First-principles data

With hybrid DFT (HSE06), we obtain for SnO₂ (stannic oxide) (I4/m) (in the PbO₂ lattice) a calculated lowest direct bandgap of 2.524 eV. Experimentally, unstrained SnO2 (P42/mnm) has a band gap of 3.6 eV (300 K, optical).
With rev-vdW-DF2, we obtain for Sb4Se2S3 (C2/c) a calculated lowest direct bandgap of 0.361 eV.
With hybrid DFT (HSE06), we obtain for Hg₂Cd₃Se₄Te (Imm2) (in the Hg₂Zn₃Se₄Te lattice) a calculated lowest direct bandgap of 0.798 eV.
Calculations on Al8C2S7O (Cm) (+1.5% biaxial strain in the (010) plane, other dimensions held) with DD-RSH-CAM yield a calculated lowest direct bandgap of 3.553 eV.
With DFT (r2SCAN), we obtain for Al2Se3 (Pna21) (+0.8% uniaxial strain along [100]) a calculated lowest direct bandgap of 1.528 eV. In experiments on unstrained Al2Se3 (wurtzite, P63mc), the band gap is 3.1 eV (298 K).
Calculations on C17H15NO4 (P1) (at 4.5 GPa) with DD-RSH-CAM yield a calculated lowest direct bandgap of 4.503 eV.
Calculations on Mg₄WTe₃O₁₆ (C2) ((001) plane strained biaxially by -3%) with RS-DDH yield a calculated lowest direct bandgap of 5.111 eV.
Calculations on Zn₄S₂SeTe (Pm) ((001) plane strained biaxially by -2.4%) with GW (G0W0@r²SCAN) yield a calculated lowest direct bandgap of 1.826 eV.
Calculations on Li3AsO4 (P-43n) with DFT (LDA) yield a calculated lowest direct bandgap of 4.003 eV.
Calculations on Ba₃ZrTi₂O₉ (Amm2) with GW (G0W0@r²SCAN) yield a calculated lowest direct bandgap of 3.656 eV.
With hybrid DFT (HSE06), we obtain for InAl₃As₃Bi (Amm2) a calculated lowest direct bandgap of 0.704 eV and a hole effective mass mh* harmonically averaged over directions of 0.163 m_0.
With rev-vdW-DF2, we obtain for GeBr₃ (R3̄) a calculated lowest direct bandgap of 2.505 eV.